Simulation summary

According to DFT-PBEsol, tetragonal ordered Hf0.25Ti0.25Zr0.5O2 (#121) (+3% biaxial strain in the (100) plane) has a lattice constant c of 10.65 Å, a density of 6.595 g/cm³, a mean distance to the nearest neighbour of 1.978 Å, a shortest distance from Ti to its first shell of neighbours of 1.855 Å, a longest distance from Ti to its first shell of neighbours of 1.855 Å and a strain normal to the (100) plane of -1.967 %. According to DFT-PBEsol, MgZnO2 (R-3m) (-1% uniaxial strain along [11-20]) has a lattice constant c of 29.41 Å, a density of 5.317 g/cm³, a mean distance to the nearest neighbour of 2.104 Å, a shortest distance from Zn to its first shell of neighbours of 2.124 Å, a longest distance from Zn to its first shell of neighbours of 2.154 Å and a mean transverse strain of 0.265 %. According to DFT-PBEsol, hexagonal La2O2S (+2.4% biaxial strain in the (10-10) plane) has a lattice constant c of 7.036 Å, a density of 5.763 g/cm³, a mean distance to the nearest neighbour of 2.513 Å, a shortest distance from S to its first shell of neighbours of 3.014 Å, a longest distance from S to its first shell of neighbours of 3.071 Å and a strain normal to the (10-10) plane of -2.108 %. Measurements on unstrained La2O2S (P-3m1) find c = 6.947 Å (powder XRD) and a density of 5.77 g/cm³. At the DFT (r2SCAN) level, hexagonal Zr5HfN6 (#187) (+2.4% biaxial strain in the (10-10) plane) shows a lattice constant c of 16.83 Å, a density of 8.017 g/cm³, a mean distance to the nearest neighbour of 2.279 Å, a shortest distance from Hf to its first shell of neighbours of 2.256 Å, a longest distance from Hf to its first shell of neighbours of 2.311 Å and a strain normal to the (10-10) plane of -1.227 %. At the DFT-PBEsol level, defect chalcopyrite Ga2CdTe4 (-2% biaxial strain in the (100) plane) shows a lattice constant c of 11.56 Å, a density of 5.884 g/cm³, a mean distance to the nearest neighbour of 2.647 Å, a shortest distance from Cd to its first shell of neighbours of 2.800 Å, a longest distance from Cd to its first shell of neighbours of 2.802 Å and a strain normal to the (100) plane of 1.981 %. When unstrained Ga2CdTe4 (defect chalcopyrite, I-4) is measured, a = 6.093, c = 11.81 Å (298 K). When unstrained Ga2CdTe4 (thiogallate type, I-4) is measured, the density is 5.63 g/cm³ (directly measured density). According to DFT-PBEsol, tetragonal CrB (-1% uniaxial strain along [100]) has a lattice constant c of 15.56 Å, a density of 6.450 g/cm³, a mean distance to the nearest neighbour of 1.948 Å, a shortest distance from B to its first shell of neighbours of 1.760 Å and a longest distance from B to its first shell of neighbours of 1.772 Å. When unstrained CrB (MoB type (low-temperature modification), I41/amd) is measured, a = 2.94, c = 15.72 Å. When unstrained CrB (tetragonal, I41/amd) is measured, the density is 6.14 g/cm³ (theoretical density). At the DFT-PBE level, rhombohedral ordered Hf0.6Ti0.4N (#166) (+0.5% uniaxial strain along [11-20]) shows a lattice constant c of 38.17 Å, a density of 10.61 g/cm³, a mean distance to the nearest neighbour of 2.204 Å, a shortest distance from Ti to its first shell of neighbours of 2.176 Å, a longest distance from Ti to its first shell of neighbours of 2.200 Å and a mean transverse strain of -0.126 %. According to DFT-PBEsol, tetragonal MoTiSr3O7 (#107) (-1.6% uniaxial strain along [100]) has a lattice constant c of 20.62 Å, a density of 5.574 g/cm³, a mean distance to the nearest neighbour of 2.098 Å, a shortest distance from Mo to its first shell of neighbours of 1.917 Å, a longest distance from Mo to its first shell of neighbours of 2.073 Å and a mean transverse strain of 0.373 %. At the DFT (r2SCAN) level, Sc3Ga5BAl3N12 (P31m) (-3% biaxial strain in the (10-10) plane) shows a lattice constant c of 10.00 Å, a density of 4.703 g/cm³, a mean distance to the nearest neighbour of 1.849 Å, a shortest distance from Ga to its first shell of neighbours of 1.880 Å, a longest distance from Ga to its first shell of neighbours of 2.064 Å and a strain normal to the (10-10) plane of 2.590 %. According to DFT-PBEsol, tetragonal ordered Ba0.5Sr0.5TiO3 (#107) (-1% biaxial strain in the (100) plane) has a lattice constant c of 7.885 Å, a density of 5.693 g/cm³, a mean distance to the nearest neighbour of 2.088 Å, a shortest distance from Ti to its first shell of neighbours of 1.885 Å, a longest distance from Ti to its first shell of neighbours of 2.058 Å and a strain normal to the (100) plane of 0.571 %. At the PBE+D3(BJ) level, rhombohedral InBi3S3Se3 (#160) (+1% biaxial strain in the (001) plane) shows a lattice constant c of 54.74 Å, a density of 6.803 g/cm³, a mean distance to the nearest neighbour of 2.796 Å, a shortest distance from Bi to its first shell of neighbours of 2.741 Å, a longest distance from Bi to its first shell of neighbours of 3.070 Å and a strain normal to the (001) plane of -1.094 %. At the DFT-PBEsol level, In2PSb (P3m1) (-2.4% biaxial strain in the (10-10) plane) shows a lattice constant c of 7.027 Å, a density of 5.522 g/cm³, a mean distance to the nearest neighbour of 2.588 Å, a shortest distance from In to its first shell of neighbours of 2.519 Å, a longest distance from In to its first shell of neighbours of 2.773 Å and a strain normal to the (10-10) plane of 2.072 %. At the DFT (r2SCAN) level, orthorhombic VTiO4 (#30) (-2% uniaxial strain along [001]) shows a lattice constant c of 5.368 Å. At the DFT-PBEsol level, tetragonal Sn2RbPCl6 (#123) (-2.4% biaxial strain in the (100) plane) shows a lattice constant c of 10.53 Å, a density of 3.246 g/cm³, a mean distance to the nearest neighbour of 2.827 Å, a shortest distance from P to its first shell of neighbours of 3.711 Å, a longest distance from P to its first shell of neighbours of 3.975 Å and a strain normal to the (100) plane of 0.753 %. At the DFT-PBE level, trigonal Ba3SiSe (#156) (remark: doubtful) shows a lattice constant c of 8.624 Å and a mean distance from the Ba site to its 10 nearest neighbours of 3.697 Å. According to DFT (r2SCAN), SnWO5 (Cm) (-0.75% biaxial strain in the (001) plane) (remark: doubtful: the cell may not be fully relaxed) has a lattice constant c of 7.167 Å, a density of 7.169 g/cm³, a mean distance to the nearest neighbour of 1.925 Å, a shortest distance from Sn to its first shell of neighbours of 1.911 Å, a longest distance from Sn to its first shell of neighbours of 2.200 Å and a strain normal to the (001) plane of 0.730 %.